DFT results

| Formula | Space group | System | Functional | Theoretical band gap [eV] | experiment |
|---|---|---|---|---|---|
| cadmium mercury telluride (CdHg<sub>2</sub>Te<sub>3</sub>) | F222 | - | HSE | 0.0 | - |
| ZnTa2O6 | P42/mnm | - | HSE | 4.4 | ZnTa2O6 (Pbcn): band gap = 4.36 eV |
| FeSO<sub>4</sub> | C2/c | on the lattice of CuSO4 | HSE | 4.0 | - |
| Mg<sub>2</sub>AgO<sub>6</sub>I | R3 | R3 order with 62% unlike pairs | TASK | 0.0 | - |
| Ga<sub>6</sub>As<sub>3</sub>P<sub>2</sub>Sb | Cm | +3% uniaxial strain along [001], other dimensions held | HSE | 0.6 | - |
| WPt6Sn | P4/mmm | - | HSE | 0.0 | - |
| Hf2Pt6B | Fm-3m | on the lattice of Ti2Pt6B | GAM | 0.0 | - |
| Bi<sub>4</sub>Te<sub>4</sub>SeS | P2/m | - | PBEsol0 | 1.4 | - |
| chalcopyrite AgGaTe<sub>2</sub> | - | +1% biaxial strain in the (001) plane | HSE | 1.2 | unstrained AgGaTe2 (I-42d): band gap = 1.32 eV |
| C<sub>18</sub>H<sub>12</sub>CuS<sub>12</sub> | P-1 | +1.5% biaxial strain in the (010) plane, other dimensions held | HSE06+D3(BJ) | 0.0 | - |
| intermetallic Ca<sub>3</sub>LaRh<sub>4</sub>Sn<sub>8</sub> | Cm | at 1 GPa | GGA-PBEsol | 0.0 | - |
| MoSiGe | P3<sub>2</sub>12 | +1.5% biaxial strain in the (11-20) plane | B1WC | 0.7 | - |
| anti-Ruddlesden-Popper Sr4Sb2O | I4/mmm | - | HSEsol | 1.5 | - |
| CrAsS<sub>4</sub> | C2/m | started as C2/m (form 1) | CAM-B3LYP | 4.1 | - |
| intermetallic TiNi<sub>6</sub>Ga | P4/mmm | +3.6% shear strain between [100] and [001] | GGA-PBEsol | 0.0 | - |
| titanium indium nitride (Ti<sub>3</sub>InN) | Pm-3m | - | HSE | 0.0 | - |